| formula | symmetry | case | theory | remark | result | lab value |
|---|---|---|---|---|---|---|
| o-terbium manganite | - | - | SCAN | 4f moments left out | spin moment of manganese 3.14 μ_B | ordered moment = 3.95 μB (for Mn, the largest moment in an elliptical cycloid, at 12 K, by neutron diffraction, on a powder) |
| cubic perovskite rubidium calcium trifluoride | - | - | revPBE | - | incompressibility 41 GPa | bulk modulus = 50.33 GPa (perovskite, 298 K, adiabatic, ultrasonic pulse) |
| corundum-type Mg4Ta2O9 | - | - | DFT-HSE06 | the highest polar mode's | TO phonon wavenumber at the Brillouin zone centre 776 cm-1 | - |
| KSi2P3 | C2/c | - | B3LYP | - | heat of formation -0.4 eV per atom | - |
| Mn3Si | Fm-3m | - | r²SCAN+D4 | - | heat of formation -0.2 eV per atom | formation enthalpy = -25.6 kcal/mol (298 K) |
| strontium tetraborate | Pmn21 | - | LAK | - | unit-cell parameter a 10.761 Å; length of lattice vector b 4.451 Å; cell length c 4.260 Å | a = 10.711, b = 4.427, c = 4.235 Å (diffraction, on the paper's own axes) |
| L12 CrPt3 | Pm-3m | - | LAK | - | heat of formation -0.3 eV per atom | - |
| BaGa2Si2O8 | C2/c | - | DFT-HSE06 | - | calculated minimum vertical gap between the valence and conduction bands 6.00 eV | - |
| paratellurite (tellurium(IV) oxide) | - | on the r2SCAN structure | CAM-B3LYP | - | calculated minimum vertical gap between the valence and conduction bands 7.17 eV | smallest direct gap = 3.79 eV (alpha-TeO2 (paratellurite), powder, diffuse reflectance spectroscopy) |
| chalcopyrite ZnSnP2 | I-42d | on the r2SCAN structure | DFT-PBEsol | on the structure from r²SCAN | optical permittivity ε_opt 12.6 | electronic permittivity = 8.08 (chalcopyrite, 300 K) |
| rock-salt potassium fluoride | - | - | B3LYP | - | incompressibility 31 GPa | bulk modulus = 34.2 GPa (4.2 K) |
| zinc-blende gallium monoarsenide | - | - | BEEF-vdW | - | modulus of elasticity in shear (isotropic) 39.2 GPa; tensile modulus (isotropic) 95.4 GPa; ν (polycrystalline) 0.216; elastic stiffness constant C11 93.1 GPa; elastic stiffness constant C12 37.5 GPa; elastic stiffness constant C13 37.5 GPa | shear modulus = 46.6 GPa, Young's modulus = 116 GPa, Poisson's ratio = 0.24, C11 = 118.77 GPa (zincblende, single crystal, 298 K, adiabatic), C12 = 53.2 GPa (zincblende, single crystal, pure) |
| Cd4As2Br3 | Pa-3 | - | HSEsol | - | unit-cell parameter a 12.618 Å | a = 12.625 Å (150 K, diffraction) |
| Pd2HfIn | Fm-3m | - | r²SCAN0 | - | heat of formation -0.9 eV per atom | - |
| zinc-blende gallium monophosphide | F-43m | - | r²SCAN+D4 | - | elastic stiffness constant C33 145 GPa; elastic stiffness constant C44 74.3 GPa; elastic stiffness constant C66 74.3 GPa | C44 = 70.33 GPa (single crystal, 300 K) |
| tetragonal Nb5Ge3 | - | - | r²SCAN+rVV10 | - | unit-cell parameter a 10.166 Å; cell length c 5.122 Å | a = 10.14, c = 5.15 Å (W5Si3 type, phase composition given as NbGe0.54) |